First-principles data

AM05 predicts that ScFeGe (scandium iron germanide) (space group P6̄2m) (+1.6% uniaxial strain along [0001]) has a density of states within about 0.2 eV of the Fermi level of 1.053 states/eV per atom, a spin polarisation near the Fermi level of -53.68 % and a largest spin moment on one atom of 1.975 μB. Experimentally, ScFeGe (P-62m) has an ordered moment of 0.53 μB (for Fe, at 4 K, by neutron diffraction, on a single crystal).